C6H6Br2Cl2CuN4 (P21/c): theory against experiment

Volume
- measured: 13.75 Å³/atom (295 K, diffraction)
- calculated, r2SCAN+rVV10: 13.01 Å³/atom